DFT results

We ran PBEsol on MgBeO2 [P3m1, trigonal] (+1.5% strain applied along the [1-100] axis) and found that its V/N is 9.5 Å³ per atom.
When TaMnZn [Ama2] is calculated with PBEsol, the V/N is 13.5 Å³ per atom.
When MgSnS2 [P4/nmm] (at 2 GPa) is calculated with r²SCAN+rVV10, the V/N is 23.7 Å³ per atom.
We ran RPBE on Ni2AgGe [Fm-3m, cubic] and found that its V/N is 13.8 Å³ per atom.
When BiSb3Te6 [R3m, rhombohedral] is calculated with PBE+D3, the V/N is 33.5 Å³ per atom.
When Mn6AgZnN2 [P4/mmm] (+0.8% uniaxial strain along [100]) is calculated with MACE-MPA-0 (machine-learned potential), the V/N is 11.8 Å³ per atom.
When CaMnSbBr [Pmm2, orthorhombic] is calculated with MACE-MPA-0 (machine-learned potential) (remark: not the ground state), the V/N is 29.5 Å³ per atom.
When fcc Sb [Fm-3m] is calculated with PBE, the V/N is 27.4 Å³ per atom. Experiment gives it a volume of 24.49 Å³/atom (diffraction).
When ordered Hf0.4Zr0.2Ti0.4N [Imm2, orthorhombic] ((001) in-plane biaxial strain of +1%) is calculated with vdW-DF-cx, the V/N is 11.0 Å³ per atom.
We ran PET-OMAD-S (machine-learned potential) on Y2GaAl2N5 [R3m, rhombohedral] and found that its V/N is 13.5 Å³ per atom.
We ran PBE on ordered Al0.5In0.5GaO3 [P-3m1, trigonal] and found that its V/N is 11.2 Å³ per atom.
We ran MACE-MPA-0 (machine-learned potential) on PbSnSTe [Pmm2, orthorhombic] ((001) in-plane biaxial strain of +3%) and found that its V/N is 33.0 Å³ per atom.